First-principles data

At the DFT-r2SCAN level, trigonal V2C (P-3m1) (cell parameters taken from Ta2C) shows a density of states within about 0.2 eV of the Fermi level of 0.868 states/eV per atom and a mean Fermi velocity of 1.707 10⁵ m/s.
At the DFT-PBEsol level, hexagonal ZrMoN2 (P-6m2) ((0001) in-plane biaxial strain of +3%) shows a strain normal to the (0001) plane of -1.572 %.
At the HSE06@PBE level, TlReS4 (I41/amd) shows a calculated band gap of 1.54 eV.
According to DFT-PBEsol, an isolated sheet of MoSSe (remark: doubtful) has an electron affinity of 3.64 eV.
At the DFT-PBE level, CsCl-type RhFe shows a density of states within about 0.2 eV of the Fermi level of 1.004 states/eV per atom, a mean Fermi velocity of 3.038 10⁵ m/s, a spin polarisation near the Fermi level of -74.38 % and a largest spin moment on one atom of 3.176 μB. Measurements on it find an ordered moment of 3.3 μB (CsCl type, for Fe, antiferromagnetic state, low temperature, near-equiatomic).
According to PET-OMat-S (machine-learned potential), tetragonal Hf2CrMoN4 (P4mm) (remark: not the ground state) has an elastic constant C44 of 59.01 GPa, a Poisson's ratio (Hill average) of 0.306, a longitudinal speed of sound in a polycrystal of 5.941 km/s, a transverse speed of sound in a polycrystal of 3.141 km/s and an elastic Debye temperature of 473.7 K.
At the DFT (LDA) level, monoclinic MgZnCl4 (C2/m) ((100) in-plane biaxial strain of +2.4%) (remark: doubtful) shows a hole mass (harmonic mean over directions) of 1.127 m_e.
According to MACE-MPA-0 (machine-learned potential), tetragonal Ba4PbZr5O15 (P4/mmm) has a bulk modulus of 152 GPa.
At the DFT-PBEsol level, orthorhombic Pb2BiNbO6 (Pmm2) (cell parameters taken from Ba2BiNbO6) shows a mean distance to the nearest neighbour of 2.080 Å and a mean distance from the Pb site to its 8 nearest neighbours of 2.795 Å.
At the DFT-PBEsol level, Heusler MnRu2Si (Fm-3m) shows a lattice constant a of 5.847 Å, a density of 9.476 g/cm³, a mean distance to the nearest neighbour of 2.532 Å, a shortest distance from Si to its first shell of neighbours of 2.532 Å and a longest distance from Si to its first shell of neighbours of 2.532 Å. Measurements on it find a = 5.887 Å (powder).
According to PBE+D3(BJ), trigonal TiSnS4 (P-3m1) ((0001) plane strained biaxially by +2.4%, remaining dimensions unchanged) has a lowest optical phonon at the zone centre (negative if imaginary) of 21.30 cm⁻¹.
At the rev-vdW-DF2 level, tetragonal CuO (P4/nmm) shows an energy of formation of -0.55 eV/atom. Experimentally, CuO (tenorite, C2/c) has a formation enthalpy of -0.8152 eV/atom (298 K).
According to PBE+U, rhombohedral Eu4ZrZn15 (R-3m) has an energy of formation of -0.10 eV/atom.
According to CHGNet 0.3.0 (machine-learned potential), Cr3Si-type Nb3Sb ((001) in-plane biaxial strain of -3.6%) has a volume of 18.2 Å³/atom. Experimentally, unstrained Nb3Sb (Pm-3n) has a volume of 18.19 Å³/atom (diffraction).
According to PET-MAD-S 1.6+D3(BJ) (machine-learned potential), M'-YTaO4 (P2/c) (-1% biaxial strain in the (100) plane) has a volume of 12.0 Å³/atom. Experimentally, unstrained YTaO4 (P2/c) has a volume of 12.21 Å³/atom (diffraction).
According to DFT-PBE, monoclinic Sc4AlN5 (C2/m) (remark: doubtful: the gap is so narrow that the bands may be inverted) has a mean electron mass of 0.26 m_e.